Computed values

Within r²SCAN, AlNiGe in F-43m, No. 216 (at 12 GPa) (remark: without LO-TO splitting) is found to have a top optical phonon of 337 cm⁻¹.
GaRuMg in Pmmm, No. 47 (+1.6% biaxial strain in the (100) plane) was studied in vdW-DF-C09 (remark: without LO-TO splitting), where its top optical phonon equals 311 cm⁻¹.
Within r²SCAN, PtTl<sub>2</sub>Br<sub>5</sub>F in I4mm, No. 107 (remark: without LO-TO splitting) is found to have a top optical phonon of 507 cm⁻¹.
rhombohedral Bi2Se3 in R-3m (+2.4% uniaxial strain along [11-20], other dimensions held) was studied in rVV10 (remark: without LO-TO splitting), where its top optical phonon equals 164 cm⁻¹. Experiment gives unstrained Bi2Se3 (rhombohedral tetradymite, R-3m) a highest zone-centre phonon of 178.2 cm⁻¹ (single crystal, 10 K, Raman scattering).
MgLu3N in Pm-3m was studied in GGA-PBEsol (remark: without LO-TO splitting), where its top optical phonon equals 362 cm⁻¹.
Sn<sub>4</sub>SSe<sub>2</sub>Te in Cmmm, No. 65 (on the lattice of Pb4SSe2Te) was studied in GGA-PBEsol (remark: without LO-TO splitting), where its top optical phonon equals 143 cm⁻¹.
Hg<sub>5</sub>S<sub>2</sub>Se<sub>3</sub> in R3m, No. 160 (on the lattice of Cd5S2Se3) was studied in GGA-PBEsol (remark: without LO-TO splitting), where its top optical phonon equals 277 cm⁻¹.
Within HISS, GaAu<sub>2</sub>TiLa in I-4m2, No. 119 (remark: without LO-TO splitting) is found to have a top optical phonon of 214 cm⁻¹.
Within rVV10, 3R-NbSe2 in R3m (+1% biaxial strain in the (0001) plane, other dimensions held) (remark: without LO-TO splitting) is found to have a top optical phonon of 260 cm⁻¹.
Within r²SCAN, Al<sub>2</sub>Ga<sub>2</sub>P<sub>3</sub>Sb in R3m, No. 160 (remark: without LO-TO splitting) is found to have a top optical phonon of 448 cm⁻¹.
IrCr<sub>2</sub> in Cmcm, No. 63 (+3.38% shear strain between [100] and [010]) was studied in HSE (remark: without LO-TO splitting), where its top optical phonon equals 315 cm⁻¹.
YCN<sub>2</sub>F in Cmcm, No. 63 was studied in PET-OMAD-S (machine-learned potential) (remark: without LO-TO splitting), where its top optical phonon equals 2087 cm⁻¹.
Within GGA-PBEsol, K<sub>3</sub>RbSe<sub>2</sub> in P-4m2, No. 115 (remark: without LO-TO splitting) is found to have a top optical phonon of 141 cm⁻¹.
Within GGA-PBEsol, InCu in P63/mmc (remark: without LO-TO splitting) is found to have a top optical phonon of 252 cm⁻¹.
Within HSE, CsMg4Bi3 in P4/mmm (remark: without LO-TO splitting) is found to have a top optical phonon of 260 cm⁻¹.
AgNbZr<sub>2</sub> in P4/mmm, No. 123 was studied in GGA-PBEsol (remark: without LO-TO splitting), where its top optical phonon equals 201 cm⁻¹.